Calculated properties

Task: estimate the DFT-LDA result for NiAs-type chromium antimonide (uniaxial [11-20] strain of +2%, laterally clamped).
Answer: magnetic moment 1.41 Bohr magnetons per atom

Q: What does GGA-PBE give for ordered Pd2Ge0.5Si0.5 (Pmmn)?
A: The calculated energy gap is 0.00 eV.

Q: What does DFT-LDA give for monoclinic lanthanum tantalate (P21/c) (-0.5% [010] uniaxial strain) (remark: doubtful)?
A: The CBM effective mass is 0.96 m_e.

Q: What does r²SCAN give for Pb2Sn2O5Te (I422) (at 2 GPa)?
A: The lattice constant a is 5.807 angstrom, the c is 9.635 angstrom, the ρ_calc is 8.783 g/cm3, the mean nearest-neighbour distance is 2.333 angstrom and the mean Pb-site bond distance (CN = 8) is 2.898 angstrom.

Q: What does PBE0@PBE give for GaAsP2S6 (R3) (in the GaAsP2Se6 lattice)?
A: The calculated energy gap is 2.29 eV.

Q: What does PET-MAD-S 1.6 (machine-learned potential) give for WN2 (tungsten dinitride) (Fd-3m) (+3% [001] uniaxial strain)?
A: The volume per atom is 25.9 Å^3/atom.
Experiment gives unstrained WN2 (R-3m) a volume of 13.18 Å³/atom (diffraction).

Task: estimate the GGA-PBEsol result for BaSnN2C2S2Cl2 (Pm).
Answer: volume per atom 21.3 Å^3/atom

Task: estimate the r²SCAN result for MgHf2O5 (Cmcm) (-0.8% uniaxial strain along [010]).
Answer: volume per atom 13.0 Å^3/atom

Q: What does r²SCAN give for ordered YSc0.5In0.5N2 (Cccm)?
A: The ρ_calc is 6.096 g/cm3, the mean nearest-neighbour distance is 2.343 angstrom, the lattice constant a is 6.735 angstrom, the unit-cell parameter b is 9.450 angstrom and the c is 6.739 angstrom.

Task: estimate the HSEsol result for β-lithium phosphate.
Answer: calculated direct band gap 7.981 eV
In the lab, Li3PO4 (Pnma) shows an optical gap of 8.37 eV (single crystal, 78 K, optical absorption edge at K = 100 cm-1).

Q: What does GGA-PBEsol give for ordered CrSe0.5Te0.5 (Pmn21) (+0.8% [100] uniaxial strain)?
A: The volume per atom is 19.3 Å^3/atom.

Task: estimate the rev-vdW-DF2 result for an atomically thin sheet of GeSb2Se4 (in-plane strain: -1.6%, biaxial).
Answer: ΔE vs. the undeformed cell 4.060 meV atom⁻¹ and average in-plane stress (tensile positive) -2.053 N/m

Q: What does PET-MAD-S 1.6 (machine-learned potential) give for WNb2CN2 (C2)?
A: The ΔHf is -0.83 eV atom⁻¹.

Task: estimate the HSE06@PBE result for HgCd2S3 (P63mc) (on the lattice of HgMg2S3).
Answer: calculated energy gap 1.42 eV

Q: What does rev-vdW-DF2 give for MoV3S8 (molybdenum vanadium sulfide) (C2/m)?
A: The N(E) within ~0.4 eV of EF is 0.790 states/eV per atom.

Task: estimate the revTPSS result for ordered Hf0.5Ti0.5O2 (P-4m2) (remark: doubtful: it includes the strain energy of another functional's geometry).
Answer: ΔHf -3.17 eV atom⁻¹
Measurements on HfTiO4 (orthorhombic alpha-PbO2 type, disordered, Pbcn) find a formation enthalpy of -2034 kJ/mol (powder, 298 K, oxide-melt solution calorimetry with tabulated oxide enthalpies).

Q: What does PET-OMat-S (machine-learned potential) give for β-MnNi (in the MnZn lattice)?
A: The compression modulus is 111 GPa.

Q: What does DFT-LDA give for L12 NbZn3 (Pm-3m)?
A: The second-order elastic constant C44 is 122.4 GPa, the VRH Poisson's ratio is 0.250, the polycrystalline P-wave velocity is 5.800 km/s, the transverse wave speed cT in a polycrystalline solid is 3.349 km/s and the Debye temperature ΘD from the average sound velocity is 460.4 K.

Task: estimate the GGA-PBEsol result for zinc blende aluminum phosphide (F-43m) (-0.8% [110] uniaxial strain).
Answer: ΔE vs. the undeformed cell 0.514 meV atom⁻¹ and longitudinal stress in uniaxial tension (+) or compression (−) -1.000 GPa

Q: What does MS2 give for LiMg6GaO8 (lithium magnesium gallium oxide) (P4/mmm) (+2% [110] uniaxial strain)?
A: The CBM effective mass is 0.42 m_e.

Q: What does CHGNet 0.3.0 (machine-learned potential) give for HfSiC2 (P63mc) (-1.5% uniaxial strain along [11-20])?
A: The volume per atom is 12.7 Å^3/atom.

Q: What does GFN1-xTB (tight binding) give for c-boron phosphide?
A: The calculated direct band gap is 3.184 eV.
Experimentally, BP (F-43m) has a smallest direct gap of 4.25 eV (film, photo- and electroreflectance).

Q: What does LAK give for HfPtSe4 (hafnium platinum selenide) (P-3m1)?
A: The calculated energy gap is 0.31 eV.

Q: What does WC give for wurtzite CdTe (P63mc) (+1.6% biaxial strain in the (0001) plane, other dimensions held)?
A: The ΔE vs. the undeformed cell is 5.261 meV atom⁻¹ and the mean in-plane stress (negative in compression) is 1.408 GPa.

Q: What does SevenNet-0+D3(BJ) (machine-learned potential) give for ordered In0.5Ga0.5Se0.5Te0.5 (R3m) (-1% (0001) biaxial strain) (remark: without LO-TO splitting)?
A: The highest-frequency Γ mode without LO–TO splitting is 243 cm^-1.

Task: estimate the HSE06@PBE result for SnSi5C6 (P3m1) (at 15 gigapascals).
Answer: calculated direct band gap 3.470 eV

Task: estimate the SCAN result for YAlN2 (yttrium aluminum nitride) (P4/mmm) (remark: without LO-TO splitting).
Answer: highest-frequency Γ mode without LO–TO splitting 628 cm^-1

Q: What does PBE0 give for ordered Sc0.25In0.75N (Pm-3m) (-1.2% [111] uniaxial strain)?
A: The calculated direct band gap is 2.251 eV.

Task: estimate the PBE+D3(BJ) result for ordered W0.5Mo0.5O2 (P-6m2).
Answer: CBM effective mass 0.65 m_e

Q: What does PBE+D3(BJ) give for ordered In0.75Ga0.25Te0.5Se0.5 (P3m1) (-3% [1-100] uniaxial strain)?
A: The average lateral strain is 0.798 %.

Task: estimate the GGA-PBE result for an atomically thin sheet of NbSnSe4 (niobium tin selenide) (in the NbSnS4 lattice).
Answer: N(E) within ~0.2 eV of EF 0.433 states/eV per atom

Task: estimate the GGA-PBEsol result for intermetallic Ag5Zn8 (I-43m) (-1.5% [111] uniaxial strain).
Answer: longitudinal stress in uniaxial tension (+) or compression (−) -1.186 GPa